Simulation summary

When MnP-type PdSi (#62) ((010) plane strained biaxially by +2.4%, remaining dimensions unchanged) is calculated with PBEsol, the density of states N(E) averaged over approximately E_F ± 0.2 eV is 0.269 states/eV per atom, the energy difference ΔE with respect to the unstrained lattice is 17.69 meV atom⁻¹ and the average in-plane stress (σ_xx + σ_yy)/2 (tensile > 0) is 7.808 GPa.
We ran PBEsol on Pd2Au3Cu2Si3 (#10) and found that its atomic volume is 15.2 Å^3/atom.
When Au2PbP2 (#63) ((010) in-plane biaxial strain of +0.75%) is calculated with r²SCAN, the calculated band-gap energy is 0.00 eV.
When 2H-SiC (P63mc) is calculated with r²SCAN, the mass per unit volume is 3.223 g/cc, the average nearest-neighbor distance is 1.882 Å, the a-axis lattice constant is 3.074 Å, the lattice parameter c is 5.047 Å and the shortest Si nearest-neighbor distance is 1.882 Å. When it is measured, the density is 3.2 g/cm³ (2H wurtzite, single crystal, X-ray density, X-ray diffraction) and a = 3.079, c = 5.053 Å (2H wurtzite, single crystal, X-ray diffraction).
When YTlO3 (#155) is calculated with PBE, the m_e* is 0.26 m_e.
We ran revTPSS on CsCl-type IrAl (remark: doubtful) and found that its density of states N(E) averaged over approximately E_F ± 0.2 eV is 0.250 states/eV per atom and its ⟨v_F⟩ is 4.783 10⁵ m/s.
We ran r²SCAN on NbAs (#109) and found that its stiffness matrix element C44 is 90.14 GPa, its Poisson's ratio (Voigt–Reuss–Hill average) is 0.267, its isotropic aggregate V_P is 6.140 km s⁻¹, its speed of sound (shear waves, polycrystal) is 3.460 km s⁻¹ and its θ_D from elastic constants is 440.8 K. As measured, it has a Debye temperature of 450 K (Weyl semimetal phase, single crystal, calorimetric, thermal relaxation calorimetry).
We ran PBEsol on ScInN2 (#8) (uniaxial [100] strain of -1.2%) and found that its energy difference ΔE with respect to the unstrained lattice is 1.440 meV atom⁻¹ and its longitudinal stress in uniaxial tension (+) or compression (−) is -3.132 GPa.
We ran PBEsol on an atomically thin sheet of GeP (biaxial in-plane strain ε = +1%) and found that its IP is 5.69 eV.
We ran PBEsol on YScGaN3 (#156) and found that its formation enthalpy is -1.30 eV per atom.
When SnGe2SiO8 (#35) ((001) in-plane biaxial strain of +1%) is calculated with MACE-MPA-0+D3(BJ) (machine-learned potential), the energy difference ΔE with respect to the unstrained lattice is 2.186 meV atom⁻¹ and the average in-plane stress (σ_xx + σ_yy)/2 (tensile > 0) is 3.507 GPa.
We ran TPSS on AlN (#194) (relaxed from the NiAs structure type) and found that its atomic volume is 8.6 Å^3/atom. Experimentally, AlN (P63mc) has a volume of 10.43 Å³/atom (diffraction).
We ran PBEsol on Cd2Zn6S7Se (P3m1) (+0.8% biaxial strain in the (0001) plane) and found that its atomic volume is 21.1 Å^3/atom.
When W3GaN (#221) (uniaxial [001] strain of -3.6%) is calculated with PBEsol, the calculated band-gap energy is 0.00 eV.
We ran Stillinger-Weber (force field) on HgZn3Te4 (#156) and found that its atomic volume is 29.6 Å^3/atom.
We ran LDA on Pb2Si3C3Sn2 (#160) (external pressure of 8 GPa) and found that its dilatation ΔV/V is -8.014 %.
We ran SCAN on SnGeSi (#12) ((001) in-plane biaxial strain of +1%) and found that its density of states N(E) averaged over approximately E_F ± 0.2 eV is 0.056 states/eV per atom.
When MgCd2ZnS4 (P3m1) is calculated with PBEsol, the m_e* is 0.16 m_e.
We ran PW91 on WIrO4 (#65) (uniaxial [010] strain of -0.8%) and found that its density of states N(E) averaged over approximately E_F ± 0.2 eV is 0.296 states/eV per atom, its energy difference ΔE with respect to the unstrained lattice is 0.940 meV atom⁻¹ and its longitudinal stress in uniaxial tension (+) or compression (−) is -3.021 GPa.
We ran HSE06@PBE on CdZnS2 (#156) and found that its calculated lowest direct bandgap is 2.172 eV.
We ran PBE+D3(BJ) on trigonal Se (#154) (uniaxial [0001] strain of +1%) and found that its calculated band-gap energy is 0.32 eV. Experimentally, unstrained Se (hexagonal, P3121) has a band gap of 1.74 eV (300 K, direct).
When TaWCN (#8) is calculated with PBEsol, the mass per unit volume is 15.44 g/cc, the average nearest-neighbor distance is 2.175 Å, the a-axis lattice constant is 7.608 Å, the b lattice parameter is 2.918 Å, the lattice parameter c is 5.057 Å and the angle β between the conventional lattice vectors a and c is 131.5 degrees.
When NiZrO3 (#161) is calculated with HSE06, the calculated lowest direct bandgap is 5.154 eV and the highest spin moment of any atom is 1.687 Bohr magnetons.
When AuInSi (#107) is calculated with LDA (remark: doubtful: it includes the strain energy of another functional's geometry), the formation enthalpy is 0.18 eV per atom.